First-principles data

formula  space group  case  method  remark  result  experiment
Pb2ZrSnO6  I4mm  +1% biaxial strain in the (001) plane  MACE-MPA-0 (machine-learned potential)  -  E(ε) − E(0) 1.955 meV atom⁻¹; average in-plane stress (σ$_{xx}$ + σ$_{yy}$)/2 (tensile > 0) 2.128 GPa  -
quartz-type beryllium fluoride  P3$_1$21, no. 152  -  DFT (r2SCAN)  -  volume 10.8 A^3/atom  volume = 11.21 Å³/atom (100 K, diffraction)
La$_2$FeTiO$_6$ (lanthanum iron titanium oxide)  Fm-3m, no. 225  -  DFT (PBEsol)  -  density 6.681 g/cm3; avg. NN distance r$_{NN}$ 2.096 Å; a-axis lattice constant 7.801 Å; average Fe-site bond length (6 nearest neighbors) 1.977 Å  -
Pb$_2$CGe  P3m1, no. 156  -  MACE-MPA-0 (machine-learned potential)  -  enthalpy of formation 0.95 eV atom⁻¹  -
rhombohedral antimony triiodide  -  (0001)-plane biaxial strain: -0.5%  PBE+D3(BJ)  -  a-axis lattice constant 7.356 Å; c-axis length 20.55 Å; density 5.199 g/cm3; avg. NN distance r$_{NN}$ 3.016 Å; shortest center-to-vertex distance in the I coordination polyhedron 3.016 Å; longest I–X distance (X = first-shell neighbor) 3.047 Å  unstrained SbI3 (R-3): density = 4.93 g/cm³; unstrained SbI3 (hR8, R-3): a = 7.47 Å
HfTaSi2  R-3m  -  DFT (PBEsol)  -  calculated bandgap energy 0.00 eV  -
TiMoN$_2$ (titanium molybdenum nitride)  P-3m1, no. 164  same cell size and shape as ZrMoN$_2$  PET-OMAD-S (machine-learned potential)  without LO-TO splitting  maximum zone-center phonon frequency (no LO-TO splitting) 479 1/cm  -
NaLi$_2$F$_3$ (sodium lithium fluoride)  I4/mmm, no. 139  -  SevenNet-l3i5 (machine-learned potential)  -  frequency of the lowest Γ-point optical mode (negative values denote imaginary frequencies) 56.07 1/cm  -
MoWS$_3$Se  P3m1, no. 156  (0001)-plane biaxial strain: -1.6%  PBE+D3(BJ)  -  strain along the (0001) plane normal 0.564 %  -
Ta$_3$Nb$_2$C$_5$ (tantalum niobium carbide)  R-3m, no. 166  +2% [11-20] uniaxial strain  DFT (PBEsol)  -  density of states within about 0.2 eV of the Fermi energy 0.338 states/eV per atom; E(ε) − E(0) 6.901 meV atom⁻¹; uniaxial tensile stress (negative in compression) 9.745 GPa  -
CdMgS2  P3m1  -  MACE-MPA-0+D3(BJ) (machine-learned potential)  -  volume 23.8 A^3/atom  -
Na3CuO3  P42/mnm  -0.75% biaxial strain in the (110) plane  SevenNet-0 (machine-learned potential)  -  E(ε) − E(0) 0.560 meV atom⁻¹; average in-plane stress (σ$_{xx}$ + σ$_{yy}$)/2 (tensile > 0) -0.888 GPa  -
CSi$_7$  P-4m2, no. 115  -  PET-OMat-S (machine-learned potential)  -  polycrystalline shear modulus in the Voigt-Reuss-Hill approximation 65.18 GPa; Young's modulus E in the Hill approximation 160.9 GPa; C$_{11}$ 187.6 GPa; C$_{12}$ 45.60 GPa; C$_{13}$ 67.00 GPa; C$_{33}$ 175.3 GPa  -
GaAlP$_2$ (gallium aluminum phosphide)  P-4m2, no. 115  -1.5% [100] uniaxial strain  DFT (PBE)  -  c-axis length 5.538 Å; density 3.179 g/cm3; avg. NN distance r$_{NN}$ 2.374 Å; shortest center-to-vertex distance in the Ga coordination polyhedron 2.377 Å; longest Ga–X distance (X = first-shell neighbor) 2.387 Å  -
antifluorite K2O  Fm-3m  +1.6% uniaxial strain along [111]  PBE0@PBE  -  calculated bandgap energy 4.06 eV  -
SnReO5  Amm2  -  DFT (LDA)  -  magnetization M 0.00 Bohr magnetons per atom  -
MoVS3Te  P3m1  +2.4% biaxial strain in the (0001) plane, other dimensions held  DFT (LDA)  -  magnetization M 0.06 Bohr magnetons per atom  -
MnBaSO$_2$  P4/mmm, no. 123  -  DFT (PBEsol)  -  magnetization M 0.00 Bohr magnetons per atom  -
TiMo$_3$N$_4$ (titanium molybdenum nitride)  P-6m2, no. 187  (0001)-plane biaxial strain: +1.5%  DFT (PBEsol)  -  density of states within about 0.2 eV of the Fermi energy 0.478 states/eV per atom  -
LiBSe2  P3m1  -  r2SCAN0  -  calculated bandgap energy 1.70 eV  -
Sn$_2$CO$_6$  C222, no. 21  -  HSE06@PBE  -  calculated bandgap energy 3.32 eV  -
ScLaB$_2$Te$_6$  R-3, no. 148  -  DFT (PBEsol)  -  volume 31.2 A^3/atom  -
In$_2$PAs  P-4m2, no. 115  -  PET-OMAD-S (machine-learned potential)  -  frequency of the lowest Γ-point optical mode (negative values denote imaginary frequencies) 57.82 1/cm  -
Nb$_3$TaAs$_2$P$_2$  Cm, no. 8  (001)-plane biaxial strain: -1%  DFT (PBEsol)  -  volume 16.1 A^3/atom  -